Zn3Pb5Se4Te4 [Cm, monoclinic] / HSE12 / calculated band gap 1.37 eV
W2AlInS8 [Cm, monoclinic] / r2SCAN meta-GGA / calculated band gap 0.33 eV
ZrNb3Mo3Al [R3, rhombohedral] / OFR2 / calculated band gap 0.00 eV
Tl2SnCl6 [Fm-3m], +1.5% biaxial strain in the (001) plane / WC / calculated band gap 2.26 eV
As2SnTeSe4 [P1] / GGA-PBEsol / calculated band gap 0.71 eV
ZrSn3S7Te [P3m1, trigonal] / vdW-DF2 / calculated band gap 0.00 eV
gamma-Cu3Sn [Fm-3m, cubic] / HSE03 / calculated band gap 0.00 eV; vs expt.: Cu3Sn (Cmcm): band gap = 0 eV (metallic, no gap)
YTeSe2O [P4/nmm] / GGA-PBEsol / calculated band gap 0.00 eV
C2H8CdI2N4O2 [P21/c, monoclinic] / PBEsol+D3(BJ) / calculated band gap 2.85 eV
LaRh2O6 [P-31m, trigonal], ε_biax = -1.2% in the (10-10) plane / HSE06 hybrid DFT / calculated band gap 0.00 eV
FrCsAu6Se4 [C2/m, monoclinic] / GGA-PBEsol / calculated band gap 1.56 eV
TaNbIr6 [P-6m2, hexagonal], ε_biax = +4.5% in the (0001) plane / HSE06 hybrid DFT / calculated band gap 0.00 eV